LiPd2In in Fm-3m was studied in r2SCAN, where its volume equals 16 Å³ per atom.
Within LDA, TiAuZnAl in Pmmm is found to have a volume of 15 Å³ per atom.
Ca2VO3 in Immm (+0.8% axial strain in the [010] direction) was studied in PBEsol, where its volume equals 12 Å³ per atom.
AlB2P2Sb in P3m1 was studied in revTPSS, where its volume equals 17 Å³ per atom.
Within PBEsol, MgHgSeTe in R3m is found to have a volume of 30 Å³ per atom.
LaMg in Cmcm was studied in PBEsol, where its volume equals 30 Å³ per atom. As measured, LaMg (Pm-3m) has a volume of 31.29 Å³/atom (diffraction).
NaGaSnO4 in I-4 was studied in r2SCAN, where its volume equals 16 Å³ per atom.
Within HISS, La4Cu3Ge in Pmm2 is found to have a volume of 26 Å³ per atom.
PdIrGeSi in P4mm was studied in SG4, where its volume equals 14 Å³ per atom.
CuGaS2 in P63/mmc was studied in r2SCAN, where its volume equals 19 Å³ per atom. Measurements on CuGaS2 (I-42d) find a volume of 18.75 Å³/atom (diffraction).
Within AM05, NaO2F2 in C2/m is found to have a volume of 14 Å³ per atom.
CdAu2Sn in Fm-3m was studied in PET-OMat-S (machine-learned potential), where its volume equals 21 Å³ per atom.
double perovskite barium manganese tungstate was studied in HSE12s (remark: not the ground state), where its volume equals 14 Å³ per atom.
Within GFN1-xTB (tight binding), ordered In0.4Al0.6P in I-4m2 (at 3 gigapascals) is found to have a volume of 22 Å³ per atom.
Within r²SCAN+D3(BJ), β-gallium(II) sulfide (+2.25% axial strain in the [0001] direction) is found to have a volume of 22 Å³ per atom. In experiments on unstrained GaS (P63/mmc), the volume is 21.57 Å³/atom (diffraction).
Within LAK, HgCu in P-6m2 is found to have a volume of 19 Å³ per atom.